Simulation summary

Within DD-r²SCANH, Ba2SrS3 (Immm) is found to have a computed direct band gap of 3.919 eV.

Within HSE, Sr<sub>2</sub>Sb<sub>2</sub>O<sub>2</sub>S<sub>3</sub> (C2/m) (under biaxial strain of +1.2% in the (001) plane) is found to have a computed direct band gap of 1.698 eV. As measured, unstrained Sr2Sb2O2S3 (P21/c) has a band gap of 2.44 eV (powder, diffuse reflectance).

Within HSE, calcium carbonate (Imm2) is found to have a computed direct band gap of 7.021 eV.

Within HSE, zinc-blende beryllia is found to have a computed direct band gap of 9.483 eV. Experiment gives BeO (wurtzite, P63mc) a band gap of 10.6 eV.

Sb<sub>2</sub>S<sub>2</sub>Te (C2/m) was studied in DD-RSH-CAM, where its computed direct band gap equals 1.216 eV.

Within DSH, 6H-ZnS (P63mc) is found to have a computed direct band gap of 4.061 eV. As measured, it has a band gap of 3.84 eV (6H).

ZrTi<sub>2</sub>Sr<sub>3</sub>O<sub>9</sub> (P-3m1) (under biaxial strain of -1.2% in the (0001) plane) was studied in HSE, where its computed direct band gap equals 3.974 eV.

monoclinic tungsten(VI) oxide (P2<sub>1</sub>/c) (-2% strain applied along the [100] axis) was studied in GGA-PBEsol, where its computed direct band gap equals 1.584 eV. When unstrained WO3 (P21/c) is measured, the smallest direct gap is 3.5 eV (direct optical gap, photoelectrochemical).

AuMgKSe<sub>2</sub> (P2/c) was studied in DD-RSH-CAM, where its computed direct band gap equals 4.008 eV.

Within TASK, Li<sub>4</sub>NaNBr<sub>2</sub> (R-3m) is found to have a computed direct band gap of 3.630 eV.

Within HSE, InAl3P3Sb (Amm2) is found to have a computed direct band gap of 0.745 eV and a harmonic mean of the directional hole effective masses of 0.228 m_0.

Rn (P6<sub>3</sub>/mmc) (external pressure of 3 GPa) was studied in rVV10, where its computed direct band gap equals 4.307 eV.

LaInRb<sub>2</sub>S<sub>4</sub> (P2/m) was studied in HSE, where its computed direct band gap equals 2.176 eV.

wurtzite silicon carbide (-0.8% strain applied along the [1-100] axis) was studied in B1WC, where its computed direct band gap equals 5.056 eV. When unstrained SiC (cubic, F-43m) is measured, the smallest direct gap is 6.0 eV (300 K).

β-tungsten disilicide (-0.5% strain applied along the [1-100] axis) was studied in sX-LDA, where its computed direct band gap equals 0.943 eV.

CuLaO<sub>2</sub> (P6<sub>3</sub>/mmc) was studied in DFT-LDA, where its computed direct band gap equals 2.458 eV.

Within HSE, Al<sub>2</sub>InN<sub>3</sub> (P-3m1) (external pressure of 1.5 GPa) is found to have a computed direct band gap of 4.302 eV.

Within r²SCAN+D3(BJ)-ATM, Li<sub>2</sub>RbCs<sub>3</sub>P<sub>2</sub> (Pm) (-1.5% strain applied along the [100] axis) is found to have a computed direct band gap of 1.418 eV.

Within HSE, HfSiC2 (Cm) (on the lattice of TiSiC2) (remark: doubtful: a control may not isolate what it is meant to, or may not be quite as described) is found to have a computed direct band gap of 1.501 eV.

AlSr<sub>2</sub>O<sub>3</sub>H (I4mm) was studied in r²SCAN+rVV10, where its computed direct band gap equals 4.893 eV.

Within HSE, InGa2P2As (I-4m2) is found to have a computed direct band gap of 1.604 eV.

Ti2Ru3Bi2 (R3m) (on the lattice of Ti2Ru3Sb2) was studied in GGA-PBEsol, where its computed direct band gap equals 0.756 eV.

Within r²SCAN+SOC, InGeSbI<sub>6</sub> (P312) is found to have a computed direct band gap of 1.209 eV.

Within r²SCAN+D3(BJ), Sb2Se2Te (R-3m) is found to have a computed direct band gap of 0.575 eV.